DFT results

Calculations on Al$_{5}$V$_{2}$ [P4/mbm, tetragonal] (under uniaxial strain of -0.5% in the [100] direction) with MACE-MPA-0 (machine-learned potential) yield an atomic volume of 16 Å³/atom. In experiments on Pd3V (I4/mmm), the volume is 14.34 Å³/atom (diffraction). Calculations on Pd$_{3}$V [Pm$\bar{3}$m, cubic] with PBE (remark: not the ground state) yield an atomic volume of 15 Å³/atom. Calculations on ordered Si$_{0.5}$Sn$_{0.5}$ [Cm, monoclinic] with SevenNet-0 (machine-learned potential) yield an atomic volume of 27 Å³/atom. Calculations on NbSi$_{3}$C$_{2}$Ge$_{2}$ [P3m1, trigonal] with PET-OMat-S (machine-learned potential) yield an atomic volume of 15 Å³/atom. Calculations on LiNa$_{2}$SbO$_{4}$ [P$\bar{6}$m2, hexagonal] (ε$_{biax}$ = -0.5% in the (0001) plane) with PBEsol yield an atomic volume of 13 Å³/atom. Calculations on Ti$_{2}$TaZrSi$_{4}$ [Cmmm, orthorhombic] (under uniaxial strain of -1% in the [100] direction) with PET-OMAD-S (machine-learned potential) yield an atomic volume of 15 Å³/atom. Calculations on HgCd$_{5}$Se$_{6}$ [P3m1, trigonal] with Stillinger-Weber (force field) yield an atomic volume of 28 Å³/atom. Experiment gives NbS (P63/mmc) a volume of 15.42 Å³/atom (diffraction). Calculations on NiAs-type niobium monosulfide with WC yield an atomic volume of 15 Å³/atom. With PBE+U, we obtain for Ni$_{3}$FeK$_{4}$F$_{12}$ [Cmmm, orthorhombic] an atomic volume of 14 Å³/atom. As measured, unstrained LaRbF4 (Pnma) has a volume of 16.84 Å³/atom (295 K, diffraction). Calculations on LaRbF$_{4}$ [R$\bar{3}$m, rhombohedral] (ε$_{biax}$ = +1.6% in the (0001) plane) with optB88-vdW yield an atomic volume of 19 Å³/atom. Calculations on ordered In$_{0.5}$Al$_{0.5}$N [R3m, rhombohedral] (under uniaxial strain of -0.8% in the [0001] direction) with PBE yield an atomic volume of 13 Å³/atom. Calculations on ordered WSe$_{1.25}$Te$_{0.75}$ [P3m1, trigonal] with PBE+D3(BJ) yield an atomic volume of 21 Å³/atom. With PBEsol, we obtain for ordered Mg$_{0.2}$Hg$_{0.8}$S [I$\bar{4}$, tetragonal] (under uniaxial strain of +1.5% in the [110] direction) an atomic volume of 25 Å³/atom. With WC, we obtain for NbScB$_{4}$ [P6/mmm, hexagonal] an atomic volume of 9 Å³/atom. With rev-vdW-DF2, we obtain for Pt$_{2}$SnS$_{3}$Se$_{3}$ [P3m1, trigonal] an atomic volume of 21 Å³/atom. When unstrained Pt3Ta (Pmmn) is measured, the volume is 15.39 Å³/atom (diffraction). With r2SCAN, we obtain for Pt$_{3}$Ta [Pmmn, orthorhombic] (ε$_{biax}$ = -3% in the (001) plane) an atomic volume of 15 Å³/atom. When Ag (Fm-3m) is measured, the volume is 17.05 Å³/atom (293 K, diffraction). Calculations on 3C-silver with optB86b-vdW yield an atomic volume of 17 Å³/atom. With LDA, we obtain for TiHfGeSi$_{3}$ [C2, monoclinic] an atomic volume of 15 Å³/atom. With PBEsol, we obtain for SnMnAu$_{2}$ [Fm$\bar{3}$m, cubic] an atomic volume of 18 Å³/atom. Calculations on InV$_{4}$C$_{3}$ [P6$_{3}$/mmc, hexagonal] with PBE yield an atomic volume of 11 Å³/atom. With PET-OMAD-S (machine-learned potential), we obtain for CoPt$_{3}$Si$_{4}$ [P2$_{1}$/m, monoclinic] (ε$_{biax}$ = +1% in the (010) plane) an atomic volume of 14 Å³/atom. With PBE+D3(BJ), we obtain for PbZnI4 [R-3m] an atomic volume of 36 Å³/atom. Experiment gives TaC (Fm-3m) a volume of 11.04 Å³/atom (diffraction). Calculations on rock-salt tantalum carbide with PBE yield an atomic volume of 11 Å³/atom. Calculations on Mn$_{4}$Cr$_{3}$HoO$_{12}$ [Im$\bar{3}$, cubic] with PBE+U yield an atomic volume of 10 Å³/atom. Measurements on NiSb (P63/mmc) find a volume of 17.22 Å³/atom (diffraction). Calculations on breithauptite (nickel antimonide) [P6$_{3}$/mmc, hexagonal] with AM05 yield an atomic volume of 17 Å³/atom. With MACE-MPA-0 (machine-learned potential), we obtain for NbTaS$_{5}$ [I4mm, tetragonal] an atomic volume of 35 Å³/atom. With r2SCAN, we obtain for ZrMoCN [P4/mmm, tetragonal] an atomic volume of 11 Å³/atom. Calculations on Fe$_{2}$K$_{3}$F$_{7}$ [I4/mmm, tetragonal] with PBE+U yield an atomic volume of 16 Å³/atom. Calculations on Mn2Fe2PtNi5 [P4mm] (-0.5% uniaxial strain along [001]) with PBE yield an atomic volume of 12 Å³/atom. Calculations on BaCaSn2O6 [Imm2] with rigid-ion Morse (force field) yield an atomic volume of 13 Å³/atom. Calculations on PdCo$_{2}$ [Cmcm, orthorhombic] (magnetic ordering: ferromagnetic) with PBEsol yield an atomic volume of 12 Å³/atom. Measurements on unstrained AgCrSe2 (R3m) find a volume of 20.66 Å³/atom (4 K, diffraction). With PBE, we obtain for silver chromium diselenide (AgCrSe$_{2}$) [R3m, rhombohedral] (ε$_{biax}$ = +1% in the (0001) plane) an atomic volume of 22 Å³/atom.